DFT results

r2SCAN predicts that orthorhombic AlNbO4 (Cmc21) has an E_f of -2.86 eV/atom.

r2SCAN gives Sc3Al2N5 (C2/m) an E_f of -1.82 eV/atom.

PBEsol gives orthorhombic YNiSi3 (Cmmm) an E_f of -0.77 eV/atom.

SevenNet-0 (machine-learned potential) gives orthorhombic MgCO3 (Pnma) an E_f of -2.06 eV/atom. Measurements on MgCO3 (R-3c) find a formation enthalpy of -1112 kJ/mol (298.15 K, aqueous solubility measurements).